First-principles data

## hexagonal titanium sulfide TiS in P-6m2, no. 187, Pb<sub>Ti</sub>, 1 out of 18
PBE results
unit-cell edge length a: 3.303 Å
c lattice constant: 3.273 Å
average distance from the impurity site to the 6 nearest atoms: 2.713 Å
ΔV/V (per-atom volumes): 3.938 %

## orthorhombic BiSbSe3 in Pnma, Sn substituting for Bi, 25% Sn
r2SCAN+D3(BJ) results
unit-cell edge length a: 12.08 Å
b-axis length: 4.026 Å
c lattice constant: 11.40 Å
average distance from the impurity site to the 7 nearest atoms: 3.027 Å
ΔV/V (per-atom volumes): -0.638 %

## orthorhombic tungsten molybdenum silicide W<sub>3</sub>MoSi<sub>8</sub> in Pmmm, no. 47, Ge<sub>Si</sub> (next to 1 Mo, 5 Si and 4 W), 1 out of 16
PBE results
unit-cell edge length a: 3.239 Å
b-axis length: 6.471 Å
c lattice constant: 7.899 Å
average distance from the impurity site to the 10 nearest atoms: 2.663 Å
ΔV/V (per-atom volumes): 0.775 %

## hexagonal zirconium nitride ZrN in P6<sub>3</sub>/mmc, no. 194
PBEsol results
unit-cell edge length a: 3.163 Å
c lattice constant: 5.442 Å
D<sub>calc</sub>: 7.413 g/cc
mean nearest-neighbour distance: 2.277 Å
mean bond length at the N site for 6-fold coordination: 2.277 Å
expt.: ZrN (NaCl type, Fm-3m): density 7.349 g/cm³ (X-ray density)

## trigonal intermetallic Fe<sub>3</sub>Co<sub>10</sub>Ni in P3m1, no. 156
PBEsol results
unit-cell edge length a: 2.454 Å
c lattice constant: 28.20 Å

## monoclinic Ga<sub>4</sub>TeSe<sub>3</sub> in Cm, no. 8
r2SCAN+D3(BJ) results
unit-cell edge length a: 33.29 Å
b-axis length: 3.841 Å
c lattice constant: 6.633 Å
D<sub>calc</sub>: 5.129 g/cc
mean nearest-neighbour distance: 2.467 Å
cell angle beta (conventional cell): 100.7 deg

## beta-SiC
PBEsol results
unit-cell edge length a: 4.364 Å
D<sub>calc</sub>: 3.204 g/cc
mean nearest-neighbour distance: 1.890 Å
smallest separation between two non-hydrogen atoms: 1.890 Å
expt.: a = 4.36 Å (β (cubic)), density 3.217 g/cm³ (β, zincblende, x-ray)

## AuCdSn8 in C222
PBEsol results
unit-cell edge length a: 6.612 Å
b-axis length: 11.80 Å
c lattice constant: 6.589 Å
D<sub>calc</sub>: 8.136 g/cc
mean nearest-neighbour distance: 2.879 Å
closest atom–atom distance: 2.856 Å

## orthorhombic rubidium manganese sulfide Rb<sub>2</sub>MnS<sub>2</sub> in Ibam, no. 72, Bi<sub>Mn</sub>, 1 out of 6
r2SCAN results
remark: not the ground state
unit-cell edge length a: 6.997 Å
b-axis length: 13.37 Å
c lattice constant: 6.663 Å
average distance from the impurity site to the 4 nearest atoms: 2.836 Å
ΔV/V (per-atom volumes): 3.907 %

## L12 Pd<sub>3</sub>Fe, Cr<sub>Fe</sub>, 1 out of 8
PBE results
unit-cell edge length a: 3.891 Å
average distance from the impurity site to the 12 nearest atoms: 2.766 Å
ΔV/V (per-atom volumes): 0.317 %

## orthorhombic lithium cobalt manganese oxide LiCoMnO<sub>4</sub> in Imma, no. 74, Fe<sub>Mn</sub>, 1 out of 4
PBE results
unit-cell edge length a: 5.724 Å
b-axis length: 5.757 Å
c lattice constant: 8.006 Å
average distance from the impurity site to the 6 nearest atoms: 1.911 Å
ΔV/V (per-atom volumes): -0.498 %

## In3GaAs4 in R3m, Sn substituting for In (site 3 of 3), 1 in 12
PBE results
unit-cell edge length a: 4.312 Å
c lattice constant: 42.19 Å
average distance from the impurity site to the 4 nearest atoms: 2.683 Å
ΔV/V (per-atom volumes): 0.847 %

## monoclinic lanthanum lutetium oxide La<sub>3</sub>LuO<sub>6</sub> in Cm, no. 8
r2SCAN results
unit-cell edge length a: 13.65 Å
b-axis length: 3.907 Å
c lattice constant: 6.595 Å
D<sub>calc</sub>: 7.333 g/cc
mean nearest-neighbour distance: 2.305 Å
cell angle beta (conventional cell): 117.7 deg

## cubic intermetallic LiRhAl<sub>2</sub> in Fm-3m, no. 225, Ge<sub>Al</sub>, 1 out of 16
PBEsol results
unit-cell edge length a: 6.001 Å
average distance from the impurity site to the 8 nearest atoms: 2.572 Å
ΔV/V (per-atom volumes): -0.049 %

## wurtzite InSb
PBE results
unit-cell edge length a: 4.680 Å
c lattice constant: 7.700 Å
D<sub>calc</sub>: 5.379 g/cc
mean nearest-neighbour distance: 2.871 Å
closest atom–atom distance: 2.871 Å
expt.: InSb (F-43m): density 5.775 g/cm³ (298 K); InSb (P63mc): a = 4.571, c = 7.522 Å (nanostructure, X-ray diffraction)

## tetragonal YNi<sub>2</sub>B<sub>2</sub>C in I4/mmm, no. 139
PBE results
unit-cell edge length a: 3.545 Å
c lattice constant: 10.41 Å
D<sub>calc</sub>: 6.093 g/cc
mean nearest-neighbour distance: 1.861 Å
closest atom–atom distance: 1.494 Å
expt.: a = 3.533 Å (298 K)